Simulation summary

BaMgLi2V2O8 (P-3) was studied in LDA, where its formation energy equals -2.95 eV per atom.
Within HSE06+BSE, 1:2 ordered perovskite Ba3CaTa2O9 (+4.5% shear deformation between [1-100] and [11-20]) is found to have a binding energy of the lowest direct exciton of 0.616 eV and a refractive index at 589 nm with excitons of 2.185.
NaGeSb (P3m1) was studied in r2SCAN, where its density equals 4.338 g/cm³, its mean distance to the nearest neighbour equals 2.849 Å, its lattice constant a equals 4.039 Å, its lattice constant c equals 5.891 Å and its mean distance from the Na site to its 6 nearest neighbours equals 3.254 Å.
Hf3Mn2Pd (P4/mmm) was studied in r2SCAN-L, where its computed band gap equals 0.00 eV.
Within rVV10, chalcopyrite CuGaTe2 (-0.75% uniaxial deformation along [001]) is found to have a computed band gap of 0.21 eV. In the lab, unstrained CuGaTe2 (chalcopyrite, I-42d) shows a band gap of 1.23 eV.
MoFeCoPb (F-43m) was studied in HSE06, where its magnetic moment equals 1.24 μB per atom.
Mg2SiS4 (I-42m) was studied in PBEsol, where its lowest optical phonon at the zone centre (negative if imaginary) equals 93.29 cm⁻¹, its mean electronic relative permittivity equals 4.343, its long-wavelength refractive index (mean over directions) equals 2.084 and its birefringence (extraordinary less ordinary index) equals 0.005.
ZrRuSi (Pnma) was studied in PET-OMAD-S (machine-learned potential), where its volume equals 15.8 Å³ per atom. As measured, ZrRuSi (P-62m) has a volume of 15.78 Å³/atom (diffraction).
Zn5Al2S8 (I-4m2) was studied in LMBJ, where its computed band gap equals 3.73 eV.
Within r2SCAN, Ba2HFI2 (P-4m2) (on the lattice of Ba2HFBr2) is found to have a static dielectric constant of 7.6.
ilmenite-type LiTaO3 (R-3) was studied in r2SCAN (remark: without LO-TO splitting), where its highest zone-center phonon equals 793 cm⁻¹.
Au2GeSiS4 (Fmm2) was studied in HISS+SOC, where its computed band gap equals 2.13 eV.
RbAgTe (P6_3/mmc) was studied in PET-OMat-S+D3(BJ) (machine-learned potential), where its shear modulus (Hill average) equals 16.01 GPa, its Young's modulus (Hill average) equals 39.74 GPa, its elastic constant C11 equals 70.00 GPa, its elastic constant C12 equals 29.34 GPa, its elastic constant C13 equals 10.13 GPa and its elastic constant C33 equals 26.43 GPa.
Within DD-r2SCANH+SOC, Ga5P3As2 (Cm) (at 1 GPa) is found to have a computed band gap of 2.01 eV. In experiments on GaAs0.4P0.6 (alloy, F-43m) at ambient pressure, the band gap is 2.1 eV (300 K).
In2Ga2PSbN2 (Pm) was studied in r2SCAN, where its mean distance from N to its 4 nearest neighbours equals 2.137 Å.
Within PBEsol, YScAl2N4 (P2/m) (remark: doubtful) is found to have an electron effective mass of 0.34 electron masses.
Within HSE06, NaYS2 (P-3m1) is found to have a density of 3.159 g/cm³, a mean distance to the nearest neighbour of 2.800 Å, a lattice constant a of 3.921 Å, a lattice constant c of 6.949 Å and a mean distance from the Na site to its 6 nearest neighbours of 2.973 Å.
K4Pb2Bi3Sb (Cm) was studied in r2SCAN, where its volume equals 43.5 Å³ per atom.
Fr4Au4Se3S (Imm2) (at p = 4.5 GPa) was studied in PBEsol, where its computed smallest direct gap equals 1.760 eV.
V2Re (P-3m1) was studied in TM, where its formation energy equals -0.33 eV per atom.
LaPd2Sb (R-3m) was studied in r2SCAN (remark: doubtful), where its phonon-limited resistivity at 300 K equals 28.2 μΩ cm.
Within HSE06, Zr3Si4C7 (R3m) is found to have an electron effective mass of 0.56 electron masses.
Li2CrOCl5 (Cm) was studied in r2SCAN, where its lowest optical phonon at the zone centre (negative if imaginary) equals 38.10 cm⁻¹.
K2Ca2BiAs (P4mm) (+1.5% biaxial strain in the (001) plane, other dimensions held) was studied in PBEsol, where its computed band gap equals 0.98 eV.